Calculated properties

Q: What does r2SCAN meta-GGA give for GaB [Cccm]?
A: The calculated bandgap is 0.00 eV.

Q: What does HSE06 hybrid DFT give for HgZn3S4 [Pmn21]?
A: The calculated bandgap is 2.41 eV.

Task: estimate the DD-r2SCANH with spin-orbit coupling result for Hg3AsS4Cl [P6_3mc].
Answer: calculated bandgap 2.51 eV
Experiment gives it an optical gap of 2.41 eV (taken as an indirect gap, at room temperature, from a Tauc plot of absorption, on a single crystal).

Q: What does HSE06 hybrid DFT give for Fe4AlGeO8 [Cm]?
A: The calculated bandgap is 1.08 eV.

Task: estimate the r2SCAN+U+rVV10 result for CuPdO2 [P4_2/mmc].
Answer: calculated bandgap 0.00 eV

Task: estimate the r2SCAN meta-GGA result for MgGa2SiAs4 [I-42m].
Answer: calculated bandgap 1.19 eV

Q: What does r2SCAN meta-GGA give for Ca3RuInP4 [Cm]?
A: The calculated bandgap is 0.00 eV.

Task: estimate the HSE06 hybrid DFT result for H2Si2CO3 [R3m].
Answer: calculated bandgap 7.02 eV

Q: What does r2SCAN meta-GGA give for Th5Pt4Cd [Pbam]?
A: The calculated bandgap is 0.00 eV.

Task: estimate the HSE06 hybrid DFT result for B2O3-I.
Answer: calculated bandgap 8.46 eV
In the lab, B2O3 (P3121) shows a band gap of 9.0 eV (α, hexagonal).

Task: estimate the r2SCAN meta-GGA result for Na4TlNiO3 [P4/mmm].
Answer: calculated bandgap 0.00 eV

Q: What does r2SCAN meta-GGA give for Ba3Fe4Pd2As6 [I4/mmm]?
A: The calculated bandgap is 0.00 eV.

Task: estimate the r2SCAN meta-GGA result for Ge3MoN4 [R3m].
Answer: calculated bandgap 0.00 eV

Q: What does r2SCAN meta-GGA give for Lu2RuO5 [P2_12_12_1]?
A: The calculated bandgap is 0.65 eV.

Q: What does r2SCAN meta-GGA give for NaMnP [R-3m]?
A: The calculated bandgap is 0.66 eV.

Q: What does r2SCAN meta-GGA give for SrInRhO4 [Pmn2_1]?
A: The calculated bandgap is 1.46 eV.

Task: estimate the r2SCAN+U result for Zn7Fe22O40 [P1].
Answer: calculated bandgap 1.58 eV

Q: What does HSE06 hybrid DFT give for BaClF5 [P2_1/m]?
A: The calculated bandgap is 5.50 eV.

Task: estimate the HSE06 hybrid DFT result for ScTeI [Pmmn].
Answer: calculated bandgap 1.40 eV

Task: estimate the HSE06 hybrid DFT result for BrF [Cmc21].
Answer: calculated bandgap 2.55 eV

Q: What does r2SCAN+rVV10 give for Pt2CrO7 [Pm]?
A: The calculated bandgap is 0.00 eV.

Task: estimate the r2SCAN+U+rVV10 result for TiCF7 [P2_1/c].
Answer: calculated bandgap 4.23 eV

Q: What does HSE06 hybrid DFT give for ZnCr2Te4 [Fd-3m]?
A: The calculated bandgap is 0.28 eV.

Task: estimate the r2SCAN meta-GGA result for Ca2Mg3CdNiS7 [R3m].
Answer: calculated bandgap 1.37 eV

Q: What does r2SCAN+U give for YNiCoO4 [P-1]?
A: The calculated bandgap is 2.24 eV.

Task: estimate the r2SCAN meta-GGA result for RbBeSb [P6_3/mmc].
Answer: calculated bandgap 0.92 eV

Q: What does DD-RSH-CAM with spin-orbit coupling give for LiZnP [F-43m]?
A: The calculated bandgap is 1.97 eV.
Experimentally, it has a band gap of 2.04 eV (direct).

Q: What does HSE06 hybrid DFT give for La3NiInS7 [P6_3]?
A: The calculated bandgap is 1.94 eV.

Task: estimate the r2SCAN meta-GGA result for ordered AgGa0.5Al0.5O2 [Pnnm].
Answer: calculated bandgap 1.55 eV

Q: What does r2SCAN meta-GGA give for Ti2CrSn4 [P-1]?
A: The calculated bandgap is 0.00 eV.

Q: What does r2SCAN meta-GGA give for SrTi2Si2 [I4/mmm]?
A: The calculated bandgap is 0.00 eV.

Task: estimate the HSE06 hybrid DFT result for K3BiO4 [P2/c].
Answer: calculated bandgap 2.53 eV